Simulation summary

SeTi (P6<sub>3</sub>/mmc, #194)
functional: PBEsol
cell length a: 3.361 Å
lattice constant c: 6.760 Å
mass per unit volume: 6.370 g/cc
avg. NN distance r<sub>NN</sub>: 2.573 Å
experiment: a = 3.575 Å (NiAs type)

CdMgTe<sub>4</sub>Zn<sub>2</sub> (Cm, #8), +0.75% (001) biaxial strain
functional: PBE+D3(BJ)
atomic volume: 31 Å³/atom

L10 NiFe (P4/mmm), -4.5% biaxial strain in the (001) plane
functional: PBE
net magnetic moment μ: 1.5 μB/atom
experiment: unstrained Fe0.5Ni0.5 (alloy, Fm-3m): saturation moment per atom = 1.69 μB (experimental value quoted from Swartzendruber et al.)

defect chalcopyrite Ga<sub>2</sub>HgSe<sub>4</sub>
functional: PBEsol
electron effective mass: 0.10 m₀

CaIrO<sub>3</sub> (Cmcm, #63), external pressure of 12 GPa
functional: PBE
atomic volume: 11 Å³/atom
experiment: CaIrO3 (Cmcm) at ambient pressure: volume = 11.30 Å³/atom (100 K, diffraction)

BiO<sub>6</sub>Sc<sub>2</sub>Ti (R3, #146)
functional: HSEsol
net magnetic moment μ: 0.1 μB/atom

S<sub>2</sub>Se<sub>3</sub>TeZn<sub>6</sub> (Cm, #8), -1.2% uniaxial deformation along [010]
functional: PBEsol
remark: doubtful
direction-averaged hole mass m<sub>h</sub> (harmonic mean): 0.477 m₀

KMnH3 (Pm-3m)
functional: SevenNet-0 (machine-learned potential)
Debye temperature derived from elastic moduli: 415.8 K

AgCuNi<sub>4</sub>Sn<sub>2</sub> (R-3m, #166)
functional: PET-OMat-S (machine-learned potential)
lowest zone-center optical phonon frequency (negative if imaginary): 69.78 cm-1

BCIn (P-6m2, #187)
functional: PET-OMat-S (machine-learned potential)
atomic volume: 12 Å³/atom

AlCaF<sub>6</sub>Li (P312, #149)
functional: PET-MAD-S 1.6 (machine-learned potential)
atomic volume: 12 Å³/atom
experiment: AlCaF6Li (P-31c): volume = 11.63 Å³/atom (diffraction)

AgAuCo2In8 (P422)
functional: PBEsol
spin polarization around the Fermi energy: -5.62 %
maximum site-projected spin moment: 0.155 μB

Al<sub>6</sub>VZr (P4/mmm, #123), +1.5% [110]/[001] shear strain
functional: PBEsol
net magnetic moment μ: 0.2 μB/atom

AlN<sub>2</sub>Y (C2/m, #12)
functional: PBEsol
electron effective mass: 0.32 m₀

zinc-blende FeN (F-43m), at 3 GPa
functional: PBEsol
remark: doubtful
atomic volume: 9 Å³/atom
experiment: FeN (F-43m) at ambient pressure: volume = 9.99 Å³/atom (diffraction)

GaPSZn (R3m, #160)
functional: LDA
atomic volume: 19 Å³/atom

GaO<sub>3</sub>Sc (R32, #155)
functional: LDA
remark: doubtful: it includes the strain energy of another functional's geometry
formation enthalpy: -3.0 eV per atom

CuAu-ordered InGaP2 (P-4m2), +0.75% uniaxial strain along [110]
functional: GFN1-xTB (tight binding)
lowest zone-center optical phonon frequency (negative if imaginary): 69.47 cm-1

Co<sub>3</sub>Fe<sub>4</sub>Mn (Cmm2, #35), -0.75% (001) biaxial strain
functional: PBE
DOS within ~0.2 eV of E<sub>F</sub>: 1.024 states/eV per atom
spin polarization around the Fermi energy: -11.65 %
maximum site-projected spin moment: 2.568 μB
strain energy: 1.537 meV/atom
mean in-plane stress σ<sub>∥</sub> (positive = tensile): -2.802 GPa

Sc2Ge2Te5 (P-3m1)
functional: r2SCAN+SOC
remark: doubtful: it includes the strain energy of another functional's geometry
formation enthalpy: -0.7 eV per atom

MgO<sub>8</sub>SnV<sub>2</sub> (Amm2, #38)
functional: HSE06
calculated band gap E<sub>g</sub>: 2.2 eV

Mg3Y2As4 (P-43m)
functional: LDA
direction-averaged hole mass m<sub>h</sub> (harmonic mean): 0.444 m₀

wurtzite BN
functional: PBE+D3(BJ)
Debye temperature derived from elastic moduli: 1913 K
experiment: Debye temperature = 1460 K (w-BN (wurtzite))

Fe2CuPt3Ni2 (Pmmm)
functional: rVV10
remark: not the ground state
DOS within ~0.2 eV of E<sub>F</sub>: 0.891 states/eV per atom
spin polarization around the Fermi energy: -57.86 %
maximum site-projected spin moment: 2.963 μB

Ca<sub>3</sub>Cl<sub>8</sub>Sn (P3m1, #156)
functional: HSE06@PBE
calculated E<sub>g</sub>^dir: 3.865 eV

L10 GaTi, +2.4% uniaxial deformation along [001]
functional: MACE-MPA-0 (machine-learned potential)
strain energy: 3.025 meV/atom
uniaxial stress (tension positive): 2.607 GPa

AsHg<sub>2</sub>I (R3m, #160)
functional: PBEsol+D3
atomic volume: 32 Å³/atom

BiCl<sub>2</sub>CuSe (Cmcm, #63), under biaxial strain of +2.4% in the (001) plane, other dimensions fixed
functional: r2SCAN+D3(BJ)
calculated band gap E<sub>g</sub>: 0.8 eV
experiment: unstrained BiCl2CuSe (Pnma): band gap = 1.33 eV (powder, 300 K, diffuse reflectance)

WMoS2Se2 (P-6m2), -3% biaxial strain in the (0001) plane
functional: PBE+D3(BJ)
lowest zone-center optical phonon frequency (negative if imaginary): 35.07 cm-1

InGa2P3 (I-4m2), +2.25% biaxial strain in the (110) plane, other dimensions held
functional: PBEsol
strain energy: 11.12 meV/atom
mean in-plane stress σ<sub>∥</sub> (positive = tensile): 3.589 GPa

Cu<sub>3</sub>Ni<sub>3</sub>Sn<sub>2</sub> (R3m, #160), external pressure of 20 GPa
functional: PBEsol
cell length a: 4.060 Å
lattice constant c: 19.93 Å
mass per unit volume: 10.58 g/cc
avg. NN distance r<sub>NN</sub>: 2.476 Å
shortest Ni–neighbor distance in the first coordination shell: 2.470 Å
maximum first-shell bond length around nickel: 2.511 Å

In3P2Sb (C222)
functional: r2SCAN
remark: doubtful: it includes the strain energy of another functional's geometry
formation enthalpy: -0.3 eV per atom